[LDA] InGaAs2 in P3m1, neutral As vacancy (next to 4 In), 32-atom cell, from the pure elements (remark: doubtful: it includes the strain energy of another functional's geometry): E_form = 2.4 eV
[r²SCAN] MgCd4HgSe6 in Cm: mean nearest-neighbour (NN) distance of selenium for a coordination number of 4 = 2.649 Å
[r²SCAN+rVV10] Ge2Sb2Te5 in Cm, neutral Ge interstitial, 36-atom supercell, elemental reference states (remark: doubtful: it includes the strain energy of another functional's geometry): E_form = 0.2 eV
[PET-OMAD-S (machine-learned potential)] B20 CoSi in P213, (001) surface, 4.4 Å film: surface formation energy = 2.2 J m-2
[HSE03] SnSiO4 in P-421m: theoretical largest gap near E_F = 3.615 eV, theoretical occupied-unoccupied gap = 3.615 eV
[PBE] InAlPAs in P3m1: volume = 25 Å³/atom
[PBEsol] NiAs-type MnTe: DOS within ~0.4 eV of E_F = 0.198 states/eV per atom, maximum spin magnetic moment on a single atom = 4.109 Bohr magnetons [expt.: ordered moment 4.62 μB (single crystal, for Mn, 2 K, single-crystal neutron diffraction)]
[PBE] chalcopyrite LiInTe2 in I-42d, (110) surface, 6.9 Å film: E_vac − E_VBM = 5.5 eV
[PBEsol] InAl5Sb6 in P2: lattice parameter a = 6.229 Å, b lattice parameter = 6.232 Å, c-axis length = 9.819 Å
[SCAN] rutile SnO2, neutral vacancy on the Sn sublattice, 24-atom cell, O-rich growth conditions (remark: doubtful: it includes the strain energy of another functional's geometry): E_form = 7.0 eV
[r²SCAN] ScGaAlInO6 in R3: VRH shear modulus G = 96.79 GPa, VRH Young's modulus = 251.4 GPa, elastic modulus C11 = 367.6 GPa, elastic modulus C12 = 168.4 GPa, elastic modulus C13 = 127.1 GPa, elastic modulus C33 = 309.4 GPa
[PBE] In2GaSbAs2 in P3m1, neutral As antisite on the Sb site, 24-atom supercell, elemental reference states (remark: doubtful): E_form = -0.2 eV